Computed values

Task: estimate the r²SCAN result for Zr5AuSb3 (P63/mcm).
Answer: E_form -0.8 eV atom⁻¹

Task: estimate the r²SCAN result for Li4HgAs2 (C2/m, No. 12).
Answer: density ρ 5.19 g cm⁻³ and cohesive energy 2.40 eV atom⁻¹

Q: What does HSE give for ordered Cs0.5Li0.5PO3 (I-42m, No. 121)?
A: The calculated electronic band gap is 6.6 eV.

Q: What does r²SCAN give for LiCrB4 (P6/mmm, No. 191)?
A: The density ρ is 3.36 g cm⁻³, the cohesive energy is 5.26 eV atom⁻¹ and the electronic DOS g(EF) is 0.12 per eV per atom.

Task: estimate the r²SCAN+D4 result for (PH4)(HF2) (Cmme, No. 67).
Answer: net magnetization 0.0 μB per atom

Q: What does GGA-PBE give for CeNi2Si2 (I4/mmm)?
A: The mean atomic volume is 16 Å^3/atom.
Measurements on CeNi2Si2 (I4/mmm) find a volume of 15.49 Å³/atom (diffraction).

Q: What does HSE give for PtI3Cl (Cc, No. 9)?
A: The calculated electronic band gap is 1.1 eV.

Task: estimate the r²SCAN+U result for BaMn2AcO6 (Fm-3m, No. 225).
Answer: incompressibility 172 GPa

Q: What does AFQMC on cohesion (with the RPA's size correction) give for BaCdH4 (I41/a, No. 88)?
A: The AFQMC atomization energy per atom is 2.34 eV atom⁻¹ and the proportion of the cohesion energy arising from correlation effects is 28 %.

Task: estimate the r²SCAN result for Mn2O3 (Immm, No. 71).
Answer: net magnetization 1.6 μB per atom

Task: estimate the r²SCAN result for TaRhPt (Pnma, No. 62).
Answer: net magnetization 0.0 μB per atom

Q: What does GGA-PBE give for CaRu4B4 (P42/n)?
A: The shear modulus is 81 GPa and the elastic modulus is 216 GPa.

Task: estimate the r²SCAN+D4 result for PBrCl8 (Imm2).
Answer: net magnetization 0.0 μB per atom

Task: estimate the r²SCAN result for Rb5NiO2 (Immm, No. 71).
Answer: net magnetization 0.1 μB per atom

Q: What does r²SCAN give for CrSnF6 (P-1)?
A: The density ρ is 4.13 g cm⁻³ and the cohesive energy is 4.22 eV atom⁻¹.

Task: estimate the PBEsol, Reuss's bound at 300 K result for U4ZrC3 (R-3m, No. 166).
Answer: PBEsol-calculated K_Reuss at room temperature 234.7 GPa

Q: What does GW (G0W0@r²SCAN) give for Sr2GaNbO6 (I4/m, No. 87)?
A: The calculated electronic band gap is 5.4 eV.
When it is measured, the band gap is 3.8 eV (powder, diffuse reflectance).

Q: What does r²SCAN+rVV10 give for Ba2BiSbO6 (R-3, No. 148)?
A: The density ρ is 7.49 g cm⁻³, the energy relative to competing phases is -65 meV atom⁻¹ and the cohesive energy is 5.00 eV atom⁻¹.

Task: estimate the r²SCAN+U result for RbCr2SbO6 (Cmcm, No. 63).
Answer: net magnetization 0.0 μB per atom

Q: What does r²SCAN+rVV10 give for Hf5Sn2Sb2 (Cmcm, No. 63)?
A: The mean atomic volume is 21 Å^3/atom.

Q: What does r²SCAN+U give for LiMn2OF3 (I4mm, No. 107)?
A: The mean atomic volume is 11 Å^3/atom.

Q: What does r²SCAN give for Ba3Tl2Pb7 (C2/m, No. 12)?
A: The E_form is -0.5 eV atom⁻¹.

Task: estimate the r²SCAN result for CaAl2P2 (R-3m, No. 166).
Answer: E_form -0.9 eV atom⁻¹

Task: estimate the r²SCAN result for Tl2Ag2SnS4 (Ibam, No. 72).
Answer: E_form -0.4 eV atom⁻¹